Ca2SnSiP4 (I-4) was studied in WC, where its theoretical minimum direct energy gap equals 1.817 eV. Cd3Zn2SSe4 (No. 160) was studied in DFT-PBEsol, where its theoretical minimum direct energy gap equals 0.589 eV. Within DFT-HSE06, Sr4Zr3O10 (No. 139) is found to have a theoretical minimum direct energy gap of 5.103 eV. An isolated sheet of InGaSSe was studied in DFT-r2SCAN, where its theoretical minimum direct energy gap equals 2.682 eV. Y2In4O9 (No. 8) (biaxially strained by +2% in the (001) plane, cell otherwise fixed) was studied in SOGGA, where its theoretical minimum direct energy gap equals 1.409 eV. Measurements on unstrained Cu2ZnGeSe4 (I-4) find a band gap of 1.38 eV (powder, diffuse reflectance). stannite Cu2ZnGeSe4 (No. 121) (ε_[110] = +2%, uniaxial) was studied in HISS+SOC, where its theoretical minimum direct energy gap equals 1.255 eV, its elastic strain energy equals 2.358 meV per atom and its applied uniaxial stress (σ > 0 for tension) equals 1.735 GPa. Y2Ga4ScAlN8 (Amm2) (-1% uniaxial strain along [001]) was studied in DD-r2SCANH, where its theoretical minimum direct energy gap equals 3.304 eV and its median photon energy of the optical transitions equals 7.670 eV. Within DFT (LDA), monoclinic ScOF (P21/c) is found to have a theoretical minimum direct energy gap of 4.538 eV. C4F6 (No. 166) was studied in PBEsol+D3(BJ), where its theoretical minimum direct energy gap equals 5.582 eV. Within DFT-HSE06, Pb2CdS2Se (Imm2) (+2.25% shear strain between [001] and [100]) is found to have a theoretical minimum direct energy gap of 1.611 eV, a reciprocal of the direction-averaged inverse hole effective mass of 0.255 m₀, an elastic strain energy of 1.091 meV per atom and a τ_shear of 0.617 GPa. Within DFT-HSE06, Cs2AgCuBr6 (No. 139) (biaxially strained by +3% in the (001) plane, cell otherwise fixed) (remark: doubtful) is found to have a theoretical minimum direct energy gap of 0.643 eV. Experimentally, unstrained Sc2O3 (cubic, Ia-3) has a band gap of 6.0 eV. Within DD-r2SCANH, Sc2O3 (Pbca) (+3.6% biaxial strain in the (100) plane, other dimensions held) is found to have a theoretical minimum direct energy gap of 6.589 eV. ScHSSe (No. 36) was studied in r2SCAN+rVV10, where its theoretical minimum direct energy gap equals 1.817 eV. Within RS-DDH, C3H12GaN (R3m) is found to have a theoretical minimum direct energy gap of 8.814 eV. CaFeSi2O6 (No. 15) (↑↓↑↓ spin stacking of (001) planes) was studied in DFT-PBEsol, where its theoretical minimum direct energy gap equals 0.216 eV. Within DFT-HSE06, Ba2CaRuSe6 (No. 87) (-1.2% (001) biaxial strain) is found to have a theoretical minimum direct energy gap of 1.280 eV and a maximum site-projected spin moment of 0.000 μ_B. SnSiN2 (No. 46) (5 GPa) was studied in evGW0@PBEsol, where its theoretical minimum direct energy gap equals 2.131 eV. Within DFT-HSE06, Ge3ZnS4 (No. 166) (cell parameters taken from Sn3ZnS4) is found to have a theoretical minimum direct energy gap of 1.067 eV. Cd8SeTe7 (Pmm2) was studied in HISS, where its theoretical minimum direct energy gap equals 1.760 eV and its reciprocal of the direction-averaged inverse hole effective mass equals 0.244 m₀. Within DFT-HSE06, Ba4AgAuO6 (No. 63) (5 GPa) is found to have a theoretical minimum direct energy gap of 3.019 eV. C24H15F6O8PS8 (No. 2) was studied in DFT (LDA), where its theoretical minimum direct energy gap equals 0.181 eV. Within DSH, Li2TeCl6 (No. 162) (uniaxial strain ∥ [1-100]: +4.5%, transverse dimensions constant) is found to have a theoretical minimum direct energy gap of 4.520 eV. In7GaSe4S4 (No. 156) (ε_[0001] = -1.5%, uniaxial) was studied in rev-vdW-DF2, where its theoretical minimum direct energy gap equals 0.337 eV. NaGaCl3Br (Cm) (-3.6% uniaxial strain along [010], other dimensions held) was studied in DFT-HSE06, where its theoretical minimum direct energy gap equals 5.332 eV.